Simulation summary

## orthorhombic W3Rh5 in #38
HSE12 results
volume: 14 Å³/atom

## monoclinic K2LiScI3Br3 in #8
BEEF-vdW results
volume: 35 Å³/atom

## SrSi2 in P4332
r2SCAN meta-GGA results
volume: 23 Å³/atom
experiment: volume 23.26 Å³/atom (diffraction)

## rhombohedral ordered SnS0.4Se0.4Te0.2 in #160
DFT-LDA results
volume: 26 Å³/atom

## tetragonal Mg9InGa2 in #123
DFT (PBEsol) results
volume: 21 Å³/atom

## MgMo4AlC2 in P-6m2
HSE06 hybrid DFT results
volume: 14 Å³/atom

## orthorhombic Hf4Sn2Bi3Sb3 in #42
DFT (PBEsol) results
volume: 24 Å³/atom

## In4Se3S in R3m, at 0.5 GPa
r2SCAN+D4 results
volume: 28 Å³/atom

## trigonal PtSeTe in #164, uniaxial strain ε = -2.25% along [1-100]
BEEF-vdW results
volume: 24 Å³/atom

## Ag2HgGeSe3Te in Cm
r2SCAN+SOC results
volume: 28 Å³/atom

## tetragonal La3AuZn2 in #123
vdW-DF2 results
volume: 29 Å³/atom

## monoclinic ordered InAs0.2Sb0.8 in #8
HISS+SOC results
volume: 33 Å³/atom

## tetragonal Au5Cu4 in #139
r2SCAN+rVV10+SOC results
volume: 15 Å³/atom

## tetragonal MgVPb in #129, at p = 4 GPa
HSE06 hybrid DFT results
volume: 19 Å³/atom

## tetragonal Sc2IrPd in #123
DFT (PBEsol) results
volume: 17 Å³/atom

## tetragonal BeCd4Te5 in #82
mBEEF results
volume: 32 Å³/atom

## orthorhombic TaPd2 in #71, -2.25% biaxial strain parallel to (100)
HSE06 hybrid DFT results
volume: 15 Å³/atom
experiment: unstrained TaPd2 (Immm): volume 15.36 Å³/atom (diffraction)

## monoclinic ScSbV2O8 in #3
PET-MAD-S 1.6 (machine-learned potential) results
volume: 19 Å³/atom

## tetragonal MgGa2SnN4 in #121
TM results
volume: 13 Å³/atom

## hexagonal BaGa5 in #191
r2SCAN meta-GGA results
volume: 22 Å³/atom

## HfPt4S10 in C2/m
r2SCAN+rVV10 results
volume: 20 Å³/atom

## trigonal Hg3Al3S3IBr2 in #157
r2SCAN meta-GGA results
volume: 29 Å³/atom

## tetragonal ordered CaS0.25Se0.75 in #123
PET-OMAD-S (machine-learned potential) results
volume: 25 Å³/atom

## LuNbGe4 in Amm2
DFT (PBEsol) results
remark: doubtful: it relaxed to a cell whose proportions differ from the given one's by over 8%
volume: 18 Å³/atom

## tetragonal Fr2ZnF5 in #123, uniaxial strain ε = +2% along [110]
TM results
volume: 22 Å³/atom

## CsH2I in Pmmn, +1.6% biaxial strain in the (001) plane
PET-OMAD-S (machine-learned potential) results
volume: 30 Å³/atom

## tetragonal Ti2VSi2 in #127, uniaxial strain ε = -1% along [110]
r2SCAN meta-GGA results
volume: 14 Å³/atom

## orthorhombic Mo2Ru2CoIrSi6 in #42
PET-OMAD-S (machine-learned potential) results
volume: 15 Å³/atom

## LaLuO3 in Pnma, -1% biaxial strain in the (001) plane
DFT (PBEsol) results
volume: 14 Å³/atom

## rhombohedral ZrTi2RuN4 in #160
DFT (PBEsol) results
volume: 10 Å³/atom

## trigonal AlPGeS in #156
rVV10 results
volume: 23 Å³/atom

## rhombohedral PbZnSeTe in #160
SevenNet-l3i5+D3(BJ) (machine-learned potential) results
volume: 33 Å³/atom